First-principles data

At the SevenNet-l3i5 (machine-learned potential) level, monoclinic V$_{2}$W$_{3}$C$_{2}$N$_{3}$ [Pm] shows a Hill-averaged shear modulus G$_{H}$ of 155.3 GPa, a Young's modulus E in the Hill approximation of 407.6 GPa, a polycrystalline Poisson's ratio ν (Hill average) of 0.312, a polycrystalline P-wave velocity of 6.865 km s⁻¹, a polycrystalline shear wave velocity of 3.585 km s⁻¹ and a Debye temperature (elastic) of 556.3 K. According to DFT (LDA), Fe2NiSi [F-43m] (at 10 GPa) has an average DOS within approximately ±0.2 eV of the Fermi level of 1.133 states/eV per atom, an avg. Fermi velocity v$_{F}$ of 2.411 10⁵ m/s, a spin polarization ratio near the Fermi energy of -47.28 % and a largest local spin magnetic moment μ$_{spin}$ of 2.221 μ_B. According to DFT-PBEsol, SiGe7 [P3m1] (-4.5% uniaxial strain along [0001], other dimensions held) has an energy difference ΔE with respect to the unstrained lattice of 23.12 meV atom⁻¹ and a uniaxial stress (+ tensile, − compressive) of -7.620 GPa. According to PET-OMat-S (machine-learned potential), rhombohedral Cs$_{2}$Cu$_{3}$ZrF$_{12}$ [R$\bar{3}$m] has a V/N of 17.7 Å³ per atom. In experiments on it, the volume is 16.79 Å³/atom (292 K, diffraction). At the DFT-PBE level, SiC [P-6m2] shows an average DOS within approximately ±0.2 eV of the Fermi level of 0.285 states/eV per atom and an avg. Fermi velocity v$_{F}$ of 10.74 10⁵ m/s. According to DFT-HSE06, Mg3Se2Te [P3m1] (-0.75% biaxial strain in the (0001) plane) has a calculated bandgap energy of 2.52 eV. At the DFT-r2SCAN level, magnesite (magnesium carbonate) [R$\bar{3}$c] shows a V/N of 9.3 Å³ per atom. Experimentally, it has a volume of 9.30 Å³/atom (diffraction). According to DFT-PBEsol, monoclinic YSc$_{2}$AlN$_{4}$ [C2] has a V/N of 11.4 Å³ per atom. According to DFT-PBE, a 2D form of CuI (copper monoiodide) (+3% in-plane uniaxial strain perpendicular to the shortest lattice vector, other dimensions fixed) has an E$_{vac}$ − E$_{CBM}$ of 2.73 eV. According to DFT-PBEsol, GeSiO4 [P21/c] (-1% uniaxial strain along [001]) has a m$_{e}$* of 0.35 m_0. According to DFT-PBE, hexagonal Ti$_{2}$Cr$_{3}$AuGa$_{3}$ [P6$_{3}$/mcm] has a net spin moment of 0.85 μ_B/atom. At the DFT-PBEsol level, AlSi2S6 [C222] shows an E$_{form}$ of -0.40 eV per atom. According to PET-OMat-S (machine-learned potential), trigonal Ga$_{2}$Al$_{2}$N$_{3}$P [P3m1] has an E$_{form}$ of -0.70 eV per atom. At the revPBE+D3(BJ) level, Sb4SSeTe4 [C2/m] (remark: doubtful: it includes the strain energy of another functional's geometry) shows an E$_{form}$ of -0.21 eV per atom. At the GFN1-xTB (tight binding) level, ε-dititanium nitride [P4$_{2}$/mnm] (-1.5% [100] uniaxial strain) shows a lowest zone-centre optic mode frequency (negative when imaginary) of 140.6 1/cm. At the DFT-PBEsol level, PbZnSe2 [P3m1] shows a V/N of 29.0 Å³ per atom. At the DFT-PBE level, monoclinic Sb$_{4}$GaVO$_{10}$ [Cm] (biaxially strained by -2.4% in the (001) plane) shows a distance from V to its farthest first-shell neighbor of 1.728 angstrom and a (001) out-of-plane strain of 0.738 %. At the DFT-PBEsol level, ilmenite-type manganese metagermanate shows a V/N of 10.4 Å³ per atom. When MnGeO3 (Pbca) is measured, the volume is 12.07 Å³/atom (diffraction). According to PET-OMat-S+D3(BJ) (machine-learned potential), rhombohedral Sb$_{2}$S$_{3}$ (diantimony trisulfide) [R$\bar{3}$m] (biaxially strained by +2.4% in the (0001) plane) has an energy difference ΔE with respect to the unstrained lattice of 6.661 meV atom⁻¹ and an average in-plane stress (tensile positive) of 1.845 GPa. At the DFT (LDA) level, orthorhombic Zn$_{5}$S$_{3}$SeTe [Imm2] shows a V/N of 20.9 Å³ per atom. At the DFT-PBEsol level, CrMnO4 [P21/m] (-1.6% uniaxial strain along [001]) shows a largest local spin magnetic moment μ$_{spin}$ of 2.802 μ_B, an energy difference ΔE with respect to the unstrained lattice of 0.799 meV atom⁻¹ and a uniaxial stress (+ tensile, − compressive) of -1.470 GPa. At the PBE+D3(BJ) level, tetradymite-type Sb2SeTe2 [R-3m] (-1% biaxial strain in the (0001) plane) shows a (0001) out-of-plane strain of 1.066 %. At the CHGNet 0.3.0 (machine-learned potential) level, monoclinic ScTaPb$_{2}$Ge$_{2}$ [C2] (biaxially strained by +1.5% in the (100) plane) shows a V/N of 22.1 Å³ per atom. At the DFT-PBE level, hexagonal ordered Si$_{0.5}$Ge$_{0.5}$ [P6$_{3}$/mmc] shows a bulk modulus K of 73 GPa. At the revPBE level, rock-salt hafnium(IV) carbide (remark: without LO-TO splitting) shows a highest phonon wavenumber at q = 0 (without LO–TO splitting) of 417 1/cm. According to PBE+SOC, tetragonal WRu [P4/mmm] has an average DOS within approximately ±0.2 eV of the Fermi level of 1.027 states/eV per atom and an avg. Fermi velocity v$_{F}$ of 5.678 10⁵ m/s. According to GW (G₀W₀@PBE), InScAl2O6 [Imm2] has a calculated min. direct gap of 4.085 eV. At the DFT (LDA) level, a 2D form of Bi$_{2}$As$_{4}$Se$_{6}$Te$_{3}$ shows an E$_{vac}$ − E$_{CBM}$ of 5.15 eV. At the DFT-HSE06 level, Na2Cu4S3 [C2/m] (-2.4% biaxial strain in the (010) plane) shows a calculated bandgap energy of 1.02 eV. At the MACE-MPA-0 (machine-learned potential) level, tetragonal SrRuO$_{3}$ (monostrontium ruthenate) [I4/mcm] ((001) biaxial strain, ε$_{∥}$ = -2.4%, ε$_{⊥}$ = 0) shows an energy difference ΔE with respect to the unstrained lattice of 16.34 meV atom⁻¹ and an average in-plane stress (tensile positive) of -9.233 GPa. According to DFT-PBEsol, trigonal In$_{3}$Ga$_{2}$AlN$_{6}$ [P3m1] (remark: doubtful: the differences between the cells may be largely numerical noise or rounding) has a m$_{e}$* of 0.08 m_0. At the vdW-DF-cx level, a sheet of VWSe4 (+1% biaxial strain in its plane) shows a net spin moment of 0.09 μ_B/atom.